DFT results

- zinc-blende tantalum monocarbide, (110)-oriented surface, slab thickness = 13.6 Å: DFT-PBEsol electronic density of states near the Fermi level (within about 0.2 eV) 0.360 states/eV per atom
- orthorhombic Ru2Pt (space group Immm, no. 71), neutral Pt_Ru defect, 27-atom supercell, Pt-rich conditions: PET-OMat-S (machine-learned potential) ΔE_f -0.10 eV
- hexagonal YAuGe (space group P63mc, no. 186), (11-20)-oriented surface, slab thickness = 6.7 Å: SCAN work function 4.30 eV
- tetragonal VAuZn2 (space group P4/mmm, no. 123), (110)-oriented surface, slab thickness = 7.7 Å: DFT-PBEsol surface energy per unit area 1.54 J/m^2
- cubic strontium disilicide, Pb_Si defect, substituted fraction x = 1/16: mBJ calculated E_LUMO − E_HOMO 0.084 eV
- gamma′-Cu3Al, neutral Cu_Al defect, 32-site supercell: DFT-PBEsol electronic density of states near the Fermi level (within about 0.4 eV) 0.306 states/eV per atom
- monoclinic YSc2InN4 (space group C2/m, no. 12): DFT-PBE unit-cell parameter a 10.96 Å, lattice parameter b 3.308 Å, lattice constant c 5.678 Å, density ρ 5.723 g/cm³, mean distance to the closest neighbouring atom 2.292 Å, avg. distance from In to its 6 NNs 2.387 Å
- body-centered cubic potassium metal: rSCAN electronic density of states near the Fermi level (within about 0.4 eV) 0.757 states/eV per atom
- rhombohedral CdSnS3 (space group R3m, no. 160): PET-OMat-S (machine-learned potential) (remark: doubtful: it includes the strain energy of another functional's geometry) formation energy -0.28 eV/atom
- zinc-blende gallium bismuthide, (110)-oriented surface, slab thickness = 6.7 Å: DFT-PBEsol surface energy per unit area 0.43 J/m^2
- 3C-silicon carbide, (110)-oriented surface, 15.4 Å thick hydrogen-passivated film: optB88-vdW valence band maximum below the vacuum level 5.30 eV
- rhombohedral ordered Cs0.5Na0.5F (space group R-3m, no. 166): DFT-PBE ε(0) 11.4
- trigonal tellurium, neutral F_i defect, 27 atoms per supercell, pure elements as reference: PW91 (remark: doubtful: it includes the strain energy of another functional's geometry) ΔE_f -1.49 eV
- orthorhombic Pt2InAs (space group Pmn21, no. 31), (100)-oriented surface, slab thickness = 7.4 Å: revPBE (remark: doubtful: it includes the strain energy of another functional's geometry) surface energy per unit area 0.80 J/m^2
- SrCaTi2O6 (space group I-42m), neutral O vacancy (site 2 of 2), 40-atom cell: DFT (r2SCAN) (remark: doubtful: the moment doesn't fit the electron count, so bands are partly filled on this k-mesh) calculated widest DOS gap near the Fermi level E_F 2.395 eV, calculated E_LUMO − E_HOMO 0.000 eV
- ferroelectric LN (space group R3c, no. 161), (11-20)-oriented surface, slab thickness = 10.3 Å: vdW-DF-cx (remark: doubtful: it includes the strain energy of another functional's geometry) surface energy per unit area 1.26 J/m^2
- orthorhombic ordered Sn0.5Ge0.5N (space group Ima2, no. 46), (010)-oriented surface, slab thickness = 3.8 Å: DFT-PBEsol valence band maximum below the vacuum level 5.01 eV
- elpasolite Rb2KCrF6, (110)-oriented surface, slab thickness = 9.5 Å: MACE-MPA-0 (machine-learned potential) surface energy per unit area 0.42 J/m^2
- HfCr2 (space group P63/mmc), neutral Hf vacancy, 36-atom cell: DFT (r2SCAN) average outward movement of the atoms coordinating the defect site -0.011 Å, largest atomic shift in the host crystal 0.119 Å
- rhombohedral GaAlO3 (space group R-3, no. 148), (11-20)-oriented surface, slab thickness = 7.4 Å: revPBE+D3(BJ) valence band maximum below the vacuum level 6.92 eV
- ε-indium monoselenide: HSE06@PBE calculated E_g^dir 0.929 eV; vs measured: band gap 1.31 eV (4 K, near-band-edge photoluminescence peak)
- diamond cubic Si (space group Fd-3m), (110) surface, 13.6 Å film, hydrogen-capped: rev-vdW-DF2 E_vac − E_CBM 3.67 eV
- trigonal ordered InAs0.5Sb0.5 (space group P3m1, no. 156), neutral V_As defect, 36 atoms per supercell, pure elements as reference: DFT-PBE ΔE_f 2.03 eV
- alpha-molybdenum digermanide: DFT-PBE electronic density of states near the Fermi level (within about 0.4 eV) 0.142 states/eV per atom
- trigonal Zn6SSe5 (space group P3m1, no. 156), neutral V_Se defect (site 1 of 5), 48-site supercell: DFT-PBEsol average outward movement of the atoms coordinating the defect site -0.275 Å, largest atomic shift in the host crystal 0.696 Å
- Al10As2Sb5P3 (space group Pm): DFT-PBEsol (remark: doubtful) CBM effective mass 0.27 m₀
- orthorhombic GaAl2As3 (space group Imm2, no. 44), (100)-oriented surface, slab thickness = 4.1 Å: DFT-PBE calculated energy band gap 1.83 eV
- rhombohedral GdInN2 (space group R-3m, no. 166): HSE06+D3(BJ) calculated energy band gap 2.08 eV
- tetragonal ordered Si1.5Ge0.5C (space group I-4m2, no. 119), B_C defect, substituted fraction x = 1/10: DFT (r2SCAN) substitution energy -0.52 eV
- monoclinic AgAlAs2P2 (space group C2, no. 5), Se_As defect, substituted fraction x = 1/8: DFT (r2SCAN) unit-cell parameter a 10.43 Å, lattice parameter b 4.322 Å, lattice constant c 7.291 Å, average nearest-neighbor distance at the 4-coordinate dopant site 2.686 Å, ΔV/V (per-atom volumes) 0.308 %
- Ga2AlNP2 (space group Cm): DFT-PBE (remark: without LO-TO splitting) highest-frequency Γ mode without LO–TO splitting 645 cm⁻¹
- hexagonal ordered Ta0.5Nb0.5N (space group P-6m2, no. 187), (11-20)-oriented surface, slab thickness = 4.4 Å: DFT-PBE electronic density of states near the Fermi level (within about 0.2 eV) 0.806 states/eV per atom